SevenNet-l3i5 (machine-learned potential) run on hexagonal Ta5VN6 (P-62m) (remark: without LO-TO splitting) finished: top zone-centre optical mode = 661 1/cm
PBE run on trigonal BeZnO2 (P3m1), ε_[1-100] = -1%, uniaxial (remark: without LO-TO splitting) finished: top zone-centre optical mode = 822 1/cm
PET-OMAD-S (machine-learned potential) run on trigonal Pd5Hg (P3m1) (remark: without LO-TO splitting) finished: top zone-centre optical mode = 228 1/cm
GFN1-xTB (tight binding) run on ε-Ti2N (P42/mnm), +1.5% uniaxial strain along [100] (remark: without LO-TO splitting) finished: top zone-centre optical mode = 357 1/cm
PET-MAD-S 1.6 (machine-learned potential) run on orthorhombic InAl5As6 (Pmm2) (remark: without LO-TO splitting) finished: top zone-centre optical mode = 379 1/cm
PBEsol run on rhombohedral Na2TeCl3Br3 (R3m) (remark: without LO-TO splitting) finished: top zone-centre optical mode = 259 1/cm
PBE run on MoRu (P4/mmm) (remark: without LO-TO splitting) finished: top zone-centre optical mode = 206 1/cm
rSCAN run on tetragonal NbAs (I41md) (remark: without LO-TO splitting) finished: top zone-centre optical mode = 268 1/cm; vs measured: highest zone-centre phonon 268.2 cm⁻¹ (non-centrosymmetric body-centred tetragonal (NbAs type), single crystal, 300 K, polarized micro-Raman)
PET-OMat-S (machine-learned potential) run on CaMnFeBi2 (I-4m2) (remark: without LO-TO splitting) finished: top zone-centre optical mode = 198 1/cm
SevenNet-l3i5 (machine-learned potential) run on rhombohedral Cr6PGe5 (R32) (remark: doubtful: it relaxed to a cell whose proportions differ from the given one's by over 8%; without LO-TO splitting) finished: top zone-centre optical mode = 321 1/cm
GFN1-xTB (tight binding) run on tetragonal ordered Ga0.75Al0.25As (P-4m2) (remark: without LO-TO splitting) finished: top zone-centre optical mode = 337 1/cm
PBEsol run on trigonal ordered Sn0.25Si0.75 (P3m1) (remark: without LO-TO splitting) finished: top zone-centre optical mode = 460 1/cm
PET-MAD-S 1.6 (machine-learned potential) run on tetragonal ordered PbS0.2Te0.8 (I4/mmm) (remark: without LO-TO splitting) finished: top zone-centre optical mode = 176 1/cm
PBE run on NiAs-type ScTe (remark: without LO-TO splitting) finished: top zone-centre optical mode = 218 1/cm
PET-OMat-S (machine-learned potential) run on orthorhombic KScHf2Se6 (Amm2) (remark: without LO-TO splitting) finished: top zone-centre optical mode = 270 1/cm
EAM (force field) run on hcp Ru (P63/mmc), +3% biaxial strain in the (10-10) plane, other dimensions held (remark: without LO-TO splitting) finished: top zone-centre optical mode = 348 1/cm